Computed values

the RPA on the bulk modulus (on r²SCAN's orbitals) predicts that Ti8O13 (space group No. 148) has a bulk modulus in the random-phase approximation of 180 GPa.

r2SCAN gives Fe3Co4Si (space group No. 139) a net spin moment of 2.0 μ_B/atom.

r²SCAN+rVV10 predicts that the (0001) surface of NaSrBr3 (space group R-3) has a surface energy σ of 0.2 J/m².

r2SCAN gives BaTe3 (space group No. 113) an E_f of -1.1 eV per atom.

r2SCAN gives SnTaS2 (space group No. 194) a calculated VBM–CBM gap of 0.0 eV. In experiments on SnTaS2 (P63/mmc), the band gap is 0 eV (a metal, no gap).

r2SCAN predicts that the (110) surface of RbCuO2 (space group Cmcm) has a surface energy σ of 0.2 J/m².

HSE06, with r²SCAN's spin-orbit correction gives AuInSe2 (space group No. 121) a calculated band-gap energy (Eg) in the PV cell of 2.39 eV.

r2SCAN gives LuMnSi (space group No. 62) a D_calc of 8.00 g cm⁻³, an E_compound − E_competing phases of -31 meV/atom, a cohesive energy of 4.73 eV per atom and a Fermi-level density of states of 0.69 per eV per atom.

r2SCAN predicts that the (107) surface of Mo3Si4 (space group I4/mmm) has a surface energy σ of 1.6 J/m².

diffusion Monte Carlo on cohesion (with LDA's fixed nodes, against r²SCAN) gives Y2S3 (space group R-3c) a diffusion Monte Carlo correction to the cohesive energy of 0.10 eV per atom.

r2SCAN gives LuCoAl (space group Amm2) a B0 of 99 GPa.

AFQMC on cohesion (against r²SCAN+rVV10) predicts that MgZn3S4 (space group No. 215) has an AFQMC correction to E_coh of -0.14 eV per atom.

r²SCAN+U+rVV10 predicts that CuC5H6O4·H2O (space group No. 14) has a mean atomic volume of 9 Å^3/atom. Experimentally, it has a volume of 8.87 Å³/atom (294 K, diffraction).

derived from DFT (r²SCAN) gives Sr2Sc2O5 (space group No. 12) a band gap of the r2SCAN starting point for G0W0 of 4.14 eV.

HSE06 predicts that beta-NaFeO2 has a maximum on-site magnetic moment of 3.74 Bohr magnetons, a saturation magnetization of 0.00 T and a min(E_non-FM) − EFM of -282 meV per magnetic atom. In the lab, NaFeO2 (Pna21) shows an ordered moment of 4.2 μB (β, for Fe, 290 K). In the lab, NaFeO2 (R-3m) shows a saturation moment per atom of 1.25 μB (in a saturating field, pulsed-field magnetization to 25 T).

r2SCAN gives the (40-1) face of RbLiZn3O4 (space group No. 8) (remark: may be polar) a surface energy σ of 0.6 J/m².

r2SCAN gives the (001) face of BaSi2-type SrGe2 a VBM depth below vacuum of 3.3 eV.

r2SCAN gives the (111) surface of Nb3B2 (space group P4/mbm) a work function Φ of 4.3 eV. Experimentally, Nb3B2 (P4/mbm) has a work function of 3.35 eV (extrapolated to 0 K from linear high-temperature dependence).

r2SCAN gives Sr2AuSb (space group Fm-3m) (remark: with spin-orbit coupling) an E_compound − E_competing phases of 33 meV/atom.

revTPSS gives Fe4GaAl3 (space group P2/m) a net spin moment of 0.0 μ_B/atom.

DD-RSH-CAM with spin-orbit coupling predicts that RbZn4P3 (space group No. 123) has a calculated VBM–CBM gap of 1.3 eV.

r2SCAN predicts that Mn12Fe17 (space group No. 42) has a mean atomic volume of 13 Å^3/atom.

HSE06 gives Rb2AlH4F (space group No. 123) a calculated lowest direct bandgap of 3.59 eV.

HSE06 gives Cu2ZnGeTeS3 (space group No. 8) a calculated VBM–CBM gap of 1.1 eV.